cubic Ir7Co [Fm-3m] was studied in HSE03, where its theoretical energy gap equals 0.00 eV.
orthorhombic lead metaantimonate [Pmma] was studied in GGA-PBEsol, where its cell volume per atom equals 13.7 A^3/atom. When PbSb2O6 (P-31m) is measured, the volume is 14.54 Å³/atom (diffraction).
rhombohedral TiSHCl [R3m] was studied in HSE06+D3, where its a-axis lattice constant equals 3.240 Å, its lattice constant c equals 19.26 Å, its density equals 3.312 g cm⁻³ and its ⟨d_NN⟩ equals 2.168 Å.
Within SCAN, rhombohedral Sc2In2GaN5 [R3m] (under an applied pressure of 20 GPa) is found to have an electron band mass of 0.56 mₑ.
D019 Ni3Sn was studied in PBEsol+DMFT, where its theoretical energy gap equals 0.00 eV. When Ni3Sn (P63/mmc) is measured, the band gap is 0 eV (a metal, no gap).
Within mBEEF, NaCl-type barium sulfide ((111)-plane biaxial strain: +2.4%) is found to have a theoretical smallest direct gap of 3.096 eV. Measurements on unstrained BaS (NaCl structure, Fm-3m) find a smallest direct gap of 3.94 eV (2 K, at X).
Within rev-vdW-DF2, trigonal ZrNbSe2Te2 [P-3m1] (in the ZrTiSe2Te2 lattice) is found to have a c33 of 59.72 GPa, a c44 of 24.69 GPa and a VRH Poisson's ratio of 0.214.
Ni7Zn [Fm-3m] was studied in PBEsol+SOC, where its theoretical energy gap equals 0.00 eV.
Within HSE, tetragonal Sc5Ag4Al [P4/mmm] ((100)-plane biaxial strain: -0.75%) is found to have a theoretical energy gap of 0.00 eV.
orthorhombic Ni2PtAl5 [Imm2] was studied in r²SCAN, where its theoretical energy gap equals 0.00 eV.
Within r²SCAN, spinel iron orthotitanate [Fd-3m] is found to have an a-axis lattice constant of 8.453 Å, a density of 4.917 g cm⁻³ and a ⟨d_NN⟩ of 1.918 Å. Experiment gives it a = 8.5 Å (spinel) and a density of 4.8 g/cm³ (ulvospinel, inverse spinel, approximate).
hexagonal Ba5Ga5Sn [P-6m2] ((0001)-plane biaxial strain: +1.2%) was studied in r²SCAN, where its cell volume per atom equals 31.6 A^3/atom.
Co2GaGe [Fm-3m] (+1.5% uniaxial strain along [111]) was studied in WC, where its DOS near E_F (about ±0.2 eV) equals 0.401 states/eV per atom, its avg. Fermi velocity v_F equals 4.667 10⁵ m/s, its spin polarisation near the Fermi level equals 31.50 %, its largest atomic spin magnetic moment equals 0.606 μB, its MAE (positive for easy axis) equals -0.004 meV atom⁻¹ and its MAE density (easy axis if positive) equals -0.057 MJ/m³.
Hg2PbSiAs4 [I-42m] was studied in GGA-PBEsol, where its ΔE_f equals 0.09 eV atom⁻¹.
Within MACE-MPA-0 (machine-learned potential), rhombohedral Ti3O [R32] is found to have a ΔE_f of -1.43 eV atom⁻¹.
tetragonal Hf2ReRh [P4/mmm] was studied in LDA, where its ΔE_f equals -0.74 eV atom⁻¹.
Within TASK, tetragonal chromium(II) oxide [P42/mmc] ((001)-plane biaxial strain: -0.8%) is found to have a magnetic moment of 0.00 μ_B/atom.
Within WC, cubic Re7Fe [Fm-3m] is found to have a DOS near E_F (about ±0.2 eV) of 0.893 states/eV per atom, a spin polarisation near the Fermi level of -13.70 % and a largest atomic spin magnetic moment of 1.054 μB.
Within GGA-PBEsol, orthorhombic Ni5In3 [Cmmm] (remark: without LO-TO splitting) is found to have a top zone-centre optical mode of 241 1/cm.
VPdAu [Pmmm] was studied in r²SCAN, where its cell volume per atom equals 15.0 A^3/atom.
tetragonal Cu4CoAl5 [P4/mmm] was studied in rMS-RPBEl, where its magnetic moment equals 0.08 μ_B/atom.
tetragonal Cu2BiMnSe4 [I-42m] was studied in MACE-MPA-0 (machine-learned potential), where its c44 equals 4.96 GPa, its VRH Poisson's ratio equals 0.424, its aggregate compressional wave velocity V_P equals 3.037 km s⁻¹, its transverse acoustic velocity v_T in polycrystalline form equals 1.104 km s⁻¹ and its θ_D from elastic constants equals 126.9 K.
BaFePtP2 [F222] (-3% uniaxial strain along [110]) was studied in CHGNet 0.3.0 (machine-learned potential), where its strain energy per atom equals 1.200 meV atom⁻¹ and its longitudinal stress in uniaxial tension (+) or compression (−) equals -1.089 GPa.
orthorhombic Y3GaO6 [Cmc21] was studied in HSE, where its cell volume per atom equals 13.2 A^3/atom.
Within SevenNet-l3i5 (machine-learned potential), Co2Ni2CuAl5 [P2/m] is found to have a shear modulus (VRH average) of 43.89 GPa, an isotropic Young's modulus in the Voigt–Reuss–Hill (VRH) scheme of 120.4 GPa, a VRH Poisson's ratio of 0.371, an aggregate compressional wave velocity V_P of 6.001 km s⁻¹, a transverse acoustic velocity v_T in polycrystalline form of 2.715 km s⁻¹ and a θ_D from elastic constants of 397.1 K.
Within HSE, orthorhombic Zr4Ti2MoBi [Amm2] is found to have a theoretical energy gap of 0.00 eV.
tetragonal Cs2AgAuCl6 [I4/mmm] was studied in GGA-PBEsol (remark: doubtful), where its static ε_r equals 14.5.
Within GGA-PBEsol, tetragonal AgCdAsS4 [I-4] (remark: without LO-TO splitting) is found to have a top zone-centre optical mode of 394 1/cm.
monoclinic VZnCd2Pb3 [C2/m] was studied in PBEsol+DMFT (remark: not the ground state), where its largest paramagnetic-state d-shell local moment at long times equals 3.583 μB and its highest instantaneous on-site magnetic moment of the d electrons equals 3.755 μB.
Within revM06, C6Cl2N4S2 [P21/c] (at 6 GPa) is found to have a theoretical energy gap of 2.77 eV.
trigonal NiCu10Al3 [P3m1] (under an applied pressure of 8 GPa) was studied in r²SCAN, where its a-axis lattice constant equals 2.580 Å, its lattice constant c equals 28.05 Å, its density equals 7.963 g cm⁻³, its ⟨d_NN⟩ equals 2.489 Å, its minimum distance from Cu to its nearest neighbors equals 2.455 Å and its distance from copper to the furthest atom in its first coordination sphere equals 2.580 Å.
Within GGA-PBEsol, MgHgS2 [P3m1] is found to have a density of 5.000 g cm⁻³, a ⟨d_NN⟩ of 2.479 Å, an a-axis lattice constant of 4.098 Å, a lattice constant c of 6.598 Å and a ⟨d⟩ from the Hg site to its 4 NNs of 2.537 Å.